{"formula": "2H-YCuO₂", "sg": "P6₃/mmc, No. 194", "case": "Cu-on-Y antisite defect (CuY)", "xc": "r2SCAN with HSE06 band edges", "remark": "further charges may be stable", "no. of unpaired electrons for defect charge 0": 2, "no. of unpaired electrons for defect charge -1": 1, "no. of unpaired electrons for defect charge -2": 0.00, "no. of unpaired electrons for defect charge -4": 0.00}
{"formula": "bixbyite indium sesquioxide", "case": "interstitial Mg (Mgᵢ) diffusion, 2+ charge state", "xc": "HSE", "remark": "this method missed its lab check", "migration energy Em for 3D transport [eV]": 1.06}
{"formula": "lunar caustic (AgNO₃)", "sg": "R3c, No. 161", "case": "C at the O position (CO)", "xc": "r2SCAN with HSE06 band edges", "zero-phonon transition energy for hole capture by the q = -1 defect [eV]": 2.35, "reorganization energy for hole capture by the q = -1 defect [eV]": 0.56, "mean phonon energy Eph for capture of a hole by the -1 charge state [meV]": 60, "ΔEb (classical, nonradiative hole capture, q = -1) [eV]": 1.44, "photoluminescence peak energy for radiative recombination of a valence-band hole with the defect in charge state -1 [eV]": 1.79, "FWHM at 300 K of the luminescence from hole capture by a centre of charge -1 [eV]": 0.47}
{"formula": "BaCuV₂O₇", "sg": "Pnma, No. 62", "case": "(100) slab, O termination above O and V", "xc": "r²SCAN", "displacement of surface oxygen atoms away from the middle of the slab [Å]": -0.14}
{"formula": "Ti2PoSe6", "sg": "C2/m", "xc": "HSE", "calculated monolayer energy gap [eV]": 1.01}
{"formula": "WMoO₆", "sg": "Amm2, No. 38", "case": "electron self-trapping", "xc": "r²SCAN", "remark": "no self-trapped carrier was found", "trapping energy E_trap [eV]": 0.00}
{"formula": "Ba₃GdInS₆", "sg": "R3̄c, No. 167", "case": "(055̄4) slab, S termination above S and S, from the bulk band edges", "xc": "r2SCAN+rVV10", "valence band maximum below the vacuum level [eV]": 5.37}
{"formula": "PdTiO₄", "sg": "I4₁md, No. 109", "case": "vacancy on the O sublattice (VO), Wyckoff position 8b (0, 0.3, 0.5), chemical potentials fixed by the host's decomposition products", "xc": "r2SCAN with HSE06 band edges", "remark": "further charges may be stable", "formation energy ΔEf with the Fermi level at the center of the bandgap [eV]": 1.40}
{"formula": "Ag₂F₅", "sg": "P1̄, No. 2", "xc": "r²SCAN", "magnetic moment per atom [μB per atom]": 0.00}
{"formula": "MgMoN₂", "sg": "P6₃/mmc, No. 194", "case": "Tb at the Mg position (TbMg)", "xc": "HSE", "remark": "further charges may be stable; 4f levels left out", "(+1/0) thermodynamic transition level above the valence band edge [eV]": 1.20, "(+1/0) thermodynamic transition level below the conduction band edge [eV]": 0.04}
{"formula": "Ni3Sn4", "sg": "C2/m", "case": "dilute Rh solute", "xc": "r²SCAN", "remark": "it replaces Ni", "dissolution enthalpy under solute-saturated conditions [eV]": 0.23, "volume change [Å³ per solute atom]": 5.2}
{"formula": "La₅MnOs₃O₁₆", "sg": "P1̄, No. 2", "case": "(010) slab, 2 O termination above 2 O and OsO, from the bulk band edges", "xc": "HSE", "electron affinity (EA) [eV]": 4.57}
{"formula": "HfTiAs2", "sg": "P63mc", "case": "(0001) surface, ending in half a plane of As over Ti and, on the other side, ending in half a plane of As over Hf", "xc": "r²SCAN", "avg. surface energy γs [J/m^2]": 1.92, "mean direction-averaged surface stress (tensile positive) [N/m]": 1.3}
{"formula": "FeAlF₆", "sg": "R3̄, No. 148", "case": "(101̄4) slab, F termination above F and FeAlF₂", "xc": "r2SCAN+U", "magnetic moment within the atomic spheres of the uppermost Fe atoms [Bohr magnetons]": 3.84}
{"formula": "In₂(CN₂)₃", "sg": "R3̄c, No. 167", "case": "Cr at the In position (CrIn)", "xc": "r2SCAN with HSE06 band edges", "remark": "further charges may be stable", "FWHM at 300 K of the luminescence from electron capture by a centre of charge +1 [eV]": 0.52}
{"formula": "EuSn", "sg": "Cmcm", "case": "(010) surface, ending in Eu over Sn", "xc": "r²SCAN", "γ_surf [J/m^2]": 0.47}
{"formula": "BaGaSnH", "sg": "P3m1, No. 156", "case": "vacancy on the H sublattice (VH), in equilibrium with the host's decomposition products", "xc": "r2SCAN with HSE06 band edges", "formation energy ΔEf with the Fermi level at the center of the bandgap [eV]": 0.21}
{"formula": "Ca₂CuAl", "sg": "R3m, No. 160", "xc": "r2SCAN+rVV10", "V/N [Å3/atom]": 28.6}
{"formula": "antiperovskite Mn3NiN", "sg": "Pm-3m", "case": "(110) surface, ending in half a plane of Mn over MnNiN", "xc": "r²SCAN", "E_vac − EF [eV]": 3.61}
{"formula": "Nb5Ru4Si4", "sg": "I4/m", "case": "neutral Ru vacancy, Ru-rich", "xc": "r²SCAN", "energy of formation [eV]": 2.30}
{"formula": "Zr₃Ta₃N", "sg": "Fd3̄m, No. 227", "case": "(100) slab, Zr termination above 2 Ta", "xc": "r²SCAN", "E_vac − EF [eV]": 3.84}
{"formula": "HgBeTe₂", "sg": "I4̄2d, No. 122", "case": "F at the Te position (FTe)", "xc": "HSE", "(+1/-1) thermodynamic transition level above the valence band edge [eV]": 0.91, "(+1/-1) thermodynamic transition level below the conduction band edge [eV]": 1.00, "(-1/-3) thermodynamic transition level above the valence band edge [eV]": 1.49, "(-1/-3) thermodynamic transition level below the conduction band edge [eV]": 0.42}
{"formula": "VPd₃", "sg": "Pm3̄m, No. 221", "case": "(111) slab, VPd₃ termination above VPd₃", "xc": "r²SCAN", "magnetic moment within the atomic spheres of the uppermost V atoms [Bohr magnetons]": 2.14}
{"formula": "GeTa2O6", "sg": "Cc", "case": "Ga on Ge's site", "xc": "r2SCAN with HSE06 band edges", "(+1/0) thermodynamic transition level above the valence band edge [eV]": 1.59, "(+1/0) thermodynamic transition level below the conduction band edge [eV]": 1.71, "(0/-1) thermodynamic transition level above the valence band edge [eV]": 1.73, "(0/-1) thermodynamic transition level below the conduction band edge [eV]": 1.57}
{"formula": "MgSnAsP", "sg": "I212121", "case": "O on As's site", "xc": "HSE", "(+1/0) thermodynamic transition level above the valence band edge [eV]": 0.61, "(+1/0) thermodynamic transition level below the conduction band edge [eV]": 1.11, "(0/-1) thermodynamic transition level above the valence band edge [eV]": 0.93, "(0/-1) thermodynamic transition level below the conduction band edge [eV]": 0.78}
{"formula": "Ca4P6O19", "sg": "P-1", "case": "O vacancy, site 2i at 0.18 0.97 0.44, in the growth that favours it most", "xc": "r2SCAN with HSE06 band edges", "remark": "further charges may be stable", "formation energy in the +2 charge state with the Fermi level at the valence band maximum [eV]": -2.93, "formation energy in the +1 charge state with the Fermi level at the valence band maximum [eV]": -0.82, "formation energy in the 0 charge state with the Fermi level at the valence band maximum [eV]": 1.84}
{"formula": "Eu3NbO6", "sg": "P21/c", "case": "(10-1) surface, ending in O over O and O", "xc": "r²SCAN", "half the trace of the surface stress tensor (tensile positive) [N/m]": 3.1}
{"formula": "calcium metastannate (CaSnO₃)", "sg": "Imma, No. 74", "case": "(110) slab, a half layer of CaO termination above O, from the bulk band edges", "xc": "r²SCAN", "valence band maximum below the vacuum level [eV]": 6.73, "experimental value": "CaSnO3 (Pnma): ionisation energy = 8.305 eV (film, 12 nm, in situ UPS)"}
{"formula": "wurtzite beryllium monoxide", "case": "vacancy-H pair (V_O–Hᵢ)", "xc": "PBE0", "(-1/-3) thermodynamic transition level above the valence band edge [eV]": 8.78}
{"formula": "tetragonal zircon bismuth orthovanadate", "case": "interstitial O (Oᵢ) diffusion, path: the easiest that leads in all three directions", "xc": "r2SCAN on a learned potential's paths", "migration energy for three-dimensional diffusion [eV]": 1.17}
{"formula": "Ba₅Bi₂P", "sg": "C2/c, No. 15", "case": "(001) slab, Ba termination above BaBi", "xc": "r2SCAN+rVV10", "E_vac − EF [eV]": 1.75}
{"formula": "Eu₂Os₃B₅", "sg": "C2, No. 5", "case": "(100) slab, Eu termination above B", "xc": "r²SCAN", "magnetic moment within the atomic spheres of the uppermost Eu atoms [Bohr magnetons]": 6.72}